* AgNO₃ (space group #61): HSE06+D3 energy of formation -0.2 eV per atom [experiment: formation enthalpy -124.4 kJ/mol, or -0.2579 eV/atom (298 K)]
* ordered Mg₀.₇₅Zn₂.₂₅As₂ (space group #24), spin-unpolarized: r²SCAN+rVV10 density 5.04 g/cm³, cohesive energy 2.59 eV/atom
* double perovskite MnCoLu₂O₆: r²SCAN+U net moment 0.6 μB per atom [experiment: saturation moment per atom 0.6 μB (monoclinic double perovskite, ceramic, in a saturating field, 0.5 K, pulsed-field extraction magnetometry)]
* Hf₃LiN₄ (space group #139): r2SCAN net moment 0.0 μB per atom
* perovskite MgKH₃: r²SCAN+rVV10 density 1.75 g/cm³, energy above competing phases -19 meV/atom, cohesive energy 2.33 eV/atom
* ZnCo2O4 (space group Fd-3m), (211) surface, no spin: r2SCAN (remark: may be polar) surface energy 2.3 J/m²
* calcite-type AlBO₃, temperature: 300: r2SCAN lattice thermal conductivity in its best direction at 300 K by the Boltzmann equation in r2SCAN 45.21 W/(m K), mean lattice thermal conductivity with one isotope of each element at 300 K by the Boltzmann equation in r2SCAN 44.95 W/(m K), share of the heat-carrying phonons' scattering that is by four-phonon collisions at 300 K by the Boltzmann equation in r2SCAN 3.3 %, free path beyond which half of the heat is carried at 300 K by the Boltzmann equation in r2SCAN 36.6 nm, lattice thermal conductivity along a at 300 K by the Boltzmann equation in r2SCAN 45.21 W/(m K), lattice thermal conductivity along b at 300 K by the Boltzmann equation in r2SCAN 45.21 W/(m K)
* MgSiAs₂ (space group #92), (1 0 0)-oriented surface: r2SCAN ionization potential 5.6 eV
* BiLa₂Rb₄SbF₁₆ (space group #1), (1 0 0)-oriented surface: PBEsol surface energy 0.3 J/m²
* MoLa₆O₁₂ (space group #148): Boltzmann equation in r²SCAN share of the lattice thermal conductivity that is tunnelling between modes at 300 K by the Boltzmann equation in r2SCAN 14.02 %, ratio of the best direction's lattice thermal conductivity to the worst's at 300 K by the Boltzmann equation in r2SCAN 1.31, lattice thermal conductivity in its worst direction at 300 K by the Boltzmann equation in r2SCAN 2.81 W/(m K), mean width of the phonons, as a share of their frequency, at 300 K by the Boltzmann equation in r2SCAN 3.29 %, mean lattice thermal conductivity at 300 K by the Boltzmann equation in r2SCAN 3.11 W/(m K)
* FeAuO2 (space group P42/mcm): r²SCAN+U bulk modulus 129 GPa
* Al₃MgSiP₅ (space group #21): HSE06 calculated least direct gap 2.13 eV
* Au₂ZnO₄ (space group #141): r2SCAN net moment 0.0 μB per atom
* MnCoNiAg₃O₆ (space group #5): r²SCAN+U net moment 0.0 μB per atom
* SrGa2N2 (space group R-3m), (10-14) surface: r2SCAN surface energy 0.6 J/m²
* HfTeO₅ (space group #15): r2SCAN bulk modulus 211 GPa